DFT results

ilmenite NiO3Ti (R-3, No. 148) by r2SCAN+rVV10 -> formation energy from the elements -2.53 eV atom⁻¹; vs measured: formation enthalpy -1202.4 kJ/mol, or -2.4924 eV/atom (298 K)
BaSn5 (P6/mmm, No. 191) by r2SCANh -> Debye temperature TD 168 K; vs measured: Debye temperature 182 K (roughly, from the low-temperature heat capacity, on a single crystal)
NaSb (P21/c) by hybrid DFT (HSE06) -> formation energy from the elements -0.40 eV atom⁻¹; vs measured: formation enthalpy -15.8 kcal/mol (monoclinic, 298 K)
CuLa3O2S3 (Pnma, No. 62) by HSE06+D3 -> volume per atom 18.4 Å3/atom; vs measured: volume 19.20 Å³/atom (diffraction)
CdI2-type Te2Ti by r2SCAN+rVV10 -> atomization energy per atom 4.14 eV atom⁻¹; vs measured: cohesive energy 3.84 eV per atom (heats of formation)
ClH4N (P-43m, No. 215) by r2SCAN0 -> calculated bandgap energy 7.60 eV
Fe2P-type GePt2 by r2SCAN0 -> unit cell dimension a 6.649 angstrom, cell length c 3.547 angstrom; vs measured: a = 6.68, c = 3.53 Å (Fe2P type)
AgO3Ta (R3c, No. 161) by MS2 -> volume per atom 12.0 Å3/atom; vs measured: volume 12.10 Å³/atom (diffraction)
CdI2-type Se2Sn by hybrid DFT (HSE06) -> unit cell dimension a 3.825 angstrom, cell length c 6.935 angstrom; vs measured: a = 3.811, c = 6.137 Å (powder X-ray diffraction)
Bi2I4O13 (P2_12_12_1, No. 19) by r2SCAN, corrected for spin-orbit coupling -> formation energy from the elements -0.54 eV atom⁻¹
LiIn (Fd-3m) by revPBE -> shear modulus of a randomly oriented polycrystal 7.81 GPa, isotropic modulus of elasticity E 21.5 GPa, Poisson's ratio (polycrystalline average) 0.379, elastic tensor component C11 30.8 GPa, elastic tensor component C12 29.2 GPa, elastic tensor component C13 29.2 GPa; vs measured: C11 55.89 GPa (single crystal, 293 K, ultrasonic), C12 41.69 GPa (single crystal, 293 K, ultrasonic)
α-SiZr (Pnma, No. 62) by revPBE -> unit cell dimension a 7.044 angstrom, b 3.818 angstrom, cell length c 5.344 angstrom; vs measured: a = 6.968, b = 3.778, c = 5.291 Å (diffraction, on the paper's own axes)
Re2O7 (P212121) by optB88-vdW -> unit cell dimension a 5.472 angstrom, b 12.531 angstrom, cell length c 15.232 angstrom; vs measured: a = 5.448, b = 12.508, c = 15.196 Å (diffraction, on the paper's own axes)
Fe5O12Y3 (Ia-3d, No. 230) by r2SCAN+rVV10 -> elastic tensor component C33 273 GPa, elastic tensor component C44 74.5 GPa, elastic tensor component C66 74.5 GPa; vs measured: C44 76.4 GPa (298 K)
Sr3Ga3TaSi2O14 (P321), on the r2SCAN+rVV10 structure by DFT (r2SCAN) (remark: of the electrons alone, at long wavelengths) -> n 1.80, birefringence magnitude 0.0603
calcite-type CO3Zn by r2SCANh -> unit cell dimension a 4.639 angstrom, cell length c 14.943 angstrom; vs measured: a = 4.653, c = 15.025 Å (calcite type (smithsonite), 299 K, X-ray diffraction)
Cu2GeSe4Zn (I-4, No. 82) by PBE0 -> calculated bandgap energy 1.78 eV; vs measured: band gap 1.38 eV (powder, diffuse reflectance)
rutile GeO2 by HSE06+D3 -> shear modulus of a randomly oriented polycrystal 155 GPa, isotropic modulus of elasticity E 391 GPa, Poisson's ratio (polycrystalline average) 0.257, elastic tensor component C11 348 GPa, elastic tensor component C12 202 GPa, elastic tensor component C13 189 GPa; vs measured: shear modulus 150.8 GPa (rutile structure, 298 K, isotropic average), Young's modulus 378 GPa (tetragonal, isotropic average), Poisson's ratio 0.26 (tetragonal), C11 337.2 GPa (rutile structure, 298 K), C12 188.2 GPa (rutile structure, 298 K), C13 187.4 GPa (single crystal, ultrasonics)
brownmillerite-type Co2O5Sr2 (Ima2, No. 46) by revPBE -> total magnetic moment per atom 0.11 Bohr magnetons per atom
Ba3ClO10P3 (Pca2_1, No. 29), geometry: r2SCAN by r2SCAN0 -> calculated bandgap energy 8.12 eV
P2Se5 (P2_1/c, No. 14) by PBE0 -> calculated minimum vertical gap between the valence and conduction bands 3.19 eV
rutile F2Mn by HSEsol -> volume per atom 12.8 Å3/atom; vs measured: volume 13.11 Å³/atom (diffraction)
Al2Ca3O12Si3 garnet by PBE+D3 -> formation energy from the elements -3.12 eV atom⁻¹; vs measured: formation enthalpy -1587.8 kcal/mol (grossular, 298 K)
orthorhombic AlGdO3 by BEEF-vdW -> formation energy from the elements -3.30 eV atom⁻¹; vs measured: formation enthalpy -3.7001 eV/atom (perovskite, 298 K)